{"formula": "hexagonal LiNa2Sb", "sg": "No. 194", "xc": "DFT-HSE06", "calculated energy band gap [eV]": 1.36}
{"formula": "orthorhombic AlCaRh", "sg": "No. 62", "xc": "DFT-r2SCAN", "D_calc [g/cm3]": 4.87, "decomposition energy (negative if stable) [meV/atom]": 73, "E_coh per atom [eV atom⁻¹]": 4.41, "Fermi-level density of states [per eV per atom]": 0.48}
{"formula": "monoclinic Nb3O7(001) surface", "sg": "No. 12", "xc": "DFT-r2SCAN", "WF [eV]": 3.01}
{"formula": "orthorhombic N2O3Ti3", "sg": "No. 36", "xc": "DFT-HSE06", "mean atomic volume [A^3/atom]": 11.2}
{"formula": "orthorhombic Ga6O14Sr5", "sg": "No. 36", "xc": "DFT-HSE06", "calculated lowest direct bandgap [eV]": 4.72}
{"formula": "tetragonal PdRe2Ta5", "sg": "No. 123", "xc": "DFT-r2SCAN", "net spin moment [μ_B/atom]": 0.00}
{"formula": "YPtAl2", "sg": "Cmcm", "xc": "DFT-r2SCAN", "mean atomic volume [A^3/atom]": 19.0}
{"formula": "triclinic HHf20KTe8", "sg": "No. 1", "xc": "r²SCAN+rVV10", "B0 [GPa]": 54}
{"formula": "orthorhombic AgGaS2", "xc": "r²SCAN+rVV10", "calculated energy band gap [eV]": 1.71, "experiment": "AgGaS2 (Pna21): band gap = 2.81 eV (nanostructure, UV-vis absorption edge)"}
{"formula": "tetragonal I4MnPt(210) surface", "sg": "No. 132", "xc": "r²SCAN+U+rVV10", "remark": "perhaps lowered by a distortion", "surface energy γ [J/m²]": 0.05}
{"formula": "tetragonal KO2Th2", "sg": "No. 139", "xc": "DFT-r2SCAN", "shear modulus G [GPa]": 15, "Young's modulus of elasticity [GPa]": 36}
{"formula": "trigonal Cu18Ga7HfIn9MnO36", "sg": "No. 156", "xc": "DFT-r2SCAN", "remark": "the magnetic order is undecided", "maximum local magnetic moment [Bohr magnetons]": 4.25, "saturation magnetization [T]": 0.06, "E(lowest non-FM order) − E(FM) [meV per magnetic atom]": 0.0}
{"formula": "orthorhombic AlCo(015) surface", "sg": "No. 74", "xc": "DFT-r2SCAN", "WF [eV]": 4.25}
{"formula": "monoclinic As2O13Zr4", "sg": "No. 5", "xc": "DFT-r2SCAN", "E_form [eV atom⁻¹]": -2.71}
{"formula": "trigonal MgO6Pa2", "sg": "No. 162", "xc": "DFT-HSE06", "calculated lowest direct bandgap [eV]": 5.11, "calculated Eg^SOC [eV]": 4.65, "D_calc [g/cm3]": 7.52, "decomposition energy (negative if stable) [meV/atom]": 243}
{"formula": "tetragonal AlFe3Si2", "sg": "No. 123", "xc": "DFT-r2SCAN", "E_form [eV atom⁻¹]": -0.27}
{"formula": "tetragonal BeMg32O40V7", "sg": "No. 83", "xc": "r²SCAN+U", "remark": "the magnetic order is undecided", "net spin moment [μ_B/atom]": 0.04}
{"formula": "rhombohedral PbTe4Y2", "sg": "No. 166", "xc": "r²SCAN+rVV10", "mean atomic volume [A^3/atom]": 34.7}
{"formula": "tetragonal Ga2InRu(212) surface", "sg": "No. 136", "xc": "r²SCAN+rVV10", "surface energy γ [J/m²]": 1.45}
{"formula": "rhombohedral AlFe", "sg": "No. 166", "xc": "DFT-r2SCAN", "shear modulus G [GPa]": 67, "Young's modulus of elasticity [GPa]": 173, "experiment": "AlFe (Pm-3m): Young's modulus = 260 GPa"}
{"formula": "Y2CoOs3Si4", "sg": "P42/nnm", "xc": "DFT-r2SCAN", "E_form [eV atom⁻¹]": -0.78}
{"formula": "CaNdNiTaO6", "sg": "Pc", "xc": "PBE0", "mean atomic volume [A^3/atom]": 12.1}
{"formula": "rhombohedral C2Ta3", "sg": "No. 166", "xc": "DFT-r2SCAN", "mean atomic volume [A^3/atom]": 12.7}
{"formula": "orthorhombic Y2Mo3O12", "sg": "Pbcn", "xc": "DFT-r2SCAN", "E_form [eV atom⁻¹]": -2.73}